Simulation summary

InAl2NP2 (P3m1) | PBE | D<sub>calc</sub> 3.571 g/cm³ | avg. NN distance r<sub>NN</sub> 2.268 angstrom | unit-cell parameter a 3.729 angstrom | c lattice constant 9.452 angstrom | average distance from the In site to its first coordination shell 2.206 angstrom
HfO<sub>2</sub> (P4<sub>2</sub>/nmc) | PET-OMat-S+D3(BJ) (machine-learned potential) | E − E<sub>fluorite</sub> -27.26 meV atom⁻¹
NaBaZrBiO6 (F-43m), -0.5% biaxial strain in the (001) plane | PET-OMat-S (machine-learned potential) | E<sub>strain</sub> 0.726 meV atom⁻¹ | mean in-plane normal stress in the tension-positive convention -1.565 GPa
Mo2Se3S, sheet | PBE (remark: doubtful) | valence band maximum below the vacuum level 5.6 eV
tetragonal rutile SnO<sub>2</sub> | PBEsol | atomic volume 12 Å3/atom; vs observed: volume = 11.92 Å³/atom (diffraction)
KCl | r²SCAN+D3(BJ) | G<sub>Hill</sub> 11.14 GPa | Hill-averaged Young's modulus 28.55 GPa | elastic stiffness c11 54.63 GPa | elastic stiffness c12 5.37 GPa | elastic stiffness c44 6.12 GPa; vs observed: shear modulus = 9.51 GPa (isotropic average of measured elastic constants), Young's modulus = 24.25 GPa (NaCl structure, polycrystal, 298 K, Voigt-Reuss-Hill average of single-crystal constants, from single-crystal elastic constants), C11 = 39.8 GPa (rock-salt, single crystal, 293 K), C12 = 6.9 GPa (295 K), C44 = 6.5 GPa (single crystal)
InGaSe2 (P3m1), -3% uniaxial strain along [11-20] | r²SCAN+rVV10 | electron effective mass 0.12 m0
rock salt CaSe (Fm-3m) | PBEsol+D3(BJ) | atomic volume 25 Å3/atom
Cd<sub>2</sub>ZnS<sub>2</sub>Se (P3m1) | GW (G0W0@PBE) | calculated lowest direct band-gap energy E<sub>dir</sub> 1.734 eV
Ga2PSb (P-4m2), +1.2% biaxial strain in the (001) plane | CHGNet 0.3.0+D3(BJ) (machine-learned potential) | atomic volume 24 Å3/atom
Cd<sub>3</sub>PAs (Cmme) | MACE-MPA-0 (machine-learned potential) (remark: without LO-TO splitting) | maximum zone-center phonon frequency (no LO-TO splitting) 244 cm-1
D022 ZrAl<sub>3</sub> | LDA | atomic volume 17 Å3/atom
Na3As-type Li<sub>3</sub>P | r2SCAN | lowest optical-branch frequency at the BZ center (negative for an imaginary mode) 132.4 cm-1
SiO<sub>2</sub> (P6<sub>2</sub>22), -2% biaxial strain in the (0001) plane | PBE | E<sub>strain</sub> 4.774 meV atom⁻¹ | mean in-plane normal stress in the tension-positive convention -2.725 GPa
La<sub>3</sub>MnBr<sub>3</sub> (Pm-3m) | PET-OMat-S (machine-learned potential) (remark: not the ground state) | atomic volume 32 Å3/atom
PbZrO3 (Amm2), -1.5% biaxial strain in the (100) plane | PET-MAD-S 1.6 (machine-learned potential) | E<sub>strain</sub> 5.602 meV atom⁻¹ | mean in-plane normal stress in the tension-positive convention -4.297 GPa